Calculated properties

At the GGA-PBEsol level, a 2D slab of Ni$_2$PClBr$_2$ (-1.5% uniaxial strain in its plane, at right angles to a shortest lattice vector) shows a transverse strain in the plane of 0.062 %.
At the LDA (VWN) level, Cu$_2$NiAg [F$\bar{4}$3m, #216] (at 10 GPa) shows a density of states within about 0.2 eV of the Fermi level of 0.428 states/eV per atom and a mean Fermi velocity of 6.088 10⁵ m/s.
According to LDA, Ni$_5$Al$_3$ [Cmmm, #65] (-3% biaxial strain in the (001) plane) has a volume of 10.5 Å³ per atom.
According to GGA-PBEsol, Sn3Si [P3m1] has a density of 5.196 g/cm³, a mean distance to the nearest neighbour of 2.659 Å, a lattice constant a of 4.406 Å, a lattice constant c of 7.302 Å and a mean distance from the Sn site to its 4 nearest neighbours of 2.736 Å.
According to WC, CaSrZr$_2$O$_6$ [Cmmm, #65] has a formation energy of -3.54 eV per atom.
According to PBE+U, ordered Sn$_{0.25}$Si$_{0.75}$O$_2$ [C2/m, #12] has a theoretical smallest direct gap of 2.909 eV.
According to LDA, ordered Hf$_{0.5}$Zr$_{0.5}$O$_2$ [P$\bar{4}$m2, #115] (+0.8% uniaxial strain along [110]) has an energy relative to the unstrained cell of 0.921 meV/atom and a uniaxial stress, positive in tension of 3.804 GPa.
According to r²SCAN, NaCr$_2$S$_4$ [P2/m, #10] has a formation energy of -1.07 eV per atom.
According to LAK, ordered AlAs$_{0.75}$Sb$_{0.25}$ [Pmm2, #25] (-2.4% biaxial strain in the (100) plane) has an energy relative to the unstrained cell of 13.95 meV/atom and a mean in-plane stress, positive in tension of -3.768 GPa.
According to LDA, simple cubic Sn has a shear modulus (Hill average) of 15.92 GPa, a Young's modulus (Hill average) of 43.66 GPa, an elastic constant C11 of 130.1 GPa, an elastic constant C12 of 19.75 GPa and an elastic constant C44 of 4.48 GPa. When Sn (β (tetragonal), I41/amd) is measured, the shear modulus is 20.6 GPa. When Sn (β, I41/amd) is measured, the Young's modulus is 50 GPa (298 K).
According to rev-vdW-DF2, Ge$_2$SbAlSe$_5$ [P3m1, #156] (-0.8% biaxial strain in the (0001) plane) has a strain normal to the (0001) plane of 0.704 %.
According to HSE, Mg$_2$SnS$_3$ [Immm, #71] has a theoretical smallest direct gap of 1.566 eV.
At the MACE-MPA-0 (machine-learned potential) level, cubic Na$_3$SbSe$_4$ [I$\bar{4}$3m, #217] shows a formation energy of -0.75 eV per atom.
At the r²SCAN level, Ru$_2$IrNi [Pmm2, #25] (+1.5% uniaxial strain along [100]) shows a density of states within about 0.2 eV of the Fermi level of 1.119 states/eV per atom and a mean Fermi velocity of 3.262 10⁵ m/s.
According to AM05, ZrRuSi [P-62m] (remark: doubtful: it includes the strain energy of another functional's geometry) has a formation energy of -1.01 eV per atom.
At the LDA+U level, CrAlO2Cl2 [Pmm2] (+3% uniaxial strain along [010], other dimensions held) shows a largest spin moment on one atom of 2.900 μB, an energy relative to the unstrained cell of 9.556 meV/atom and a uniaxial stress, positive in tension of 6.654 GPa.
At the GGA-PBE level, ZrSiO$_4$ [R$\bar{3}$m, #166] (at 8 GPa) shows a volume of 21.2 Å³ per atom. Experiment gives ZrSiO4 (I41/amd) at ambient pressure a volume of 10.86 Å³/atom (diffraction).
According to SevenNet-l3i5 (machine-learned potential), Zn2Ga2O5 [P63/mmc] has a shear modulus (Hill average) of 45.82 GPa, a Young's modulus (Hill average) of 125.5 GPa, an elastic constant C11 of 222.4 GPa, an elastic constant C12 of 157.2 GPa, an elastic constant C13 of 102.1 GPa and an elastic constant C33 of 281.0 GPa.
At the GGA-PBE level, TiFe$_3$O$_6$ [R3, #146] shows a volume of 10.4 Å³ per atom.
At the r²SCAN+rVV10 level, NbMoCo$_6$ [P$\bar{6}$m2, #187] (remark: doubtful) shows a magnetic moment of 0.36 μB per atom.
At the PET-OMAD-S (machine-learned potential) level, ordered Ti$_5$Ge$_{2.5}$Si$_{0.5}$ [Amm2, #38] (+2% biaxial strain in the (100) plane) shows a volume of 16.1 Å³ per atom.
At the GGA-PBEsol level, AgHF$_2$ [R$\bar{3}$m, #166] shows a lowest optical phonon at the zone centre (negative if imaginary) of 107.1 cm⁻¹ and a mean electronic relative permittivity of 2.468.
According to GGA-PBE, a 2D slab of TiSnS$_4$ (+2% biaxial strain in its plane) has an ionization energy of 6.58 eV.
At the GFN1-xTB (tight binding) level, Ti$_2$CN [P4/mmm, #123] shows a lowest optical phonon at the zone centre (negative if imaginary) of 225.8 cm⁻¹.
According to PBE0@PBE, ordered Sn$_{0.5}$Ge$_{0.5}$O$_2$ [Cmmm, #65] (+2% biaxial strain in the (001) plane, other dimensions held) has a theoretical band gap of 3.06 eV.
According to GGA-PBEsol, LuScSi$_2$O$_7$ [C2, #5] (+3% biaxial strain in the (001) plane, other dimensions held) (remark: doubtful) has an electron effective mass of 2.44 electron masses.
At the GGA-PBE level, AgAlTi2O6 [P4/mmm] shows a volume of 11.3 Å³ per atom.
At the GGA-PBE level, PtCuAl$_3$ [P3m1, #156] (+2% biaxial strain in the (0001) plane) shows a lattice constant a of 4.325 Å, a lattice constant c of 5.031 Å, a density of 6.920 g/cm³, a mean distance to the nearest neighbour of 2.493 Å, a shortest distance from Al to its first shell of neighbours of 2.452 Å and a longest distance from Al to its first shell of neighbours of 3.151 Å.
At the GLLB-SC level, CdZnSSe [Pmm2, #25] shows a theoretical smallest direct gap of 1.859 eV. In the lab, Cd0.5Zn0.5S0.5Se0.5 (wurtzite, P63mc) shows a band gap of 2.43 eV (film, 300 K, optical transmission).
According to GGA-PBEsol, Y3Sc4GaN8 [Pmmm] has a volume of 12.2 Å³ per atom.
At the WC level, Pt$_3$CoGeSi$_3$ [Pm, #6] (remark: doubtful: it includes the strain energy of another functional's geometry) shows a formation energy of -0.63 eV per atom.
According to PET-OMat-S (machine-learned potential), InSc$_2$N$_3$ [Immm, #71] (on the lattice of YSc2N3) (remark: without LO-TO splitting) has a highest zone-center phonon of 499 cm⁻¹.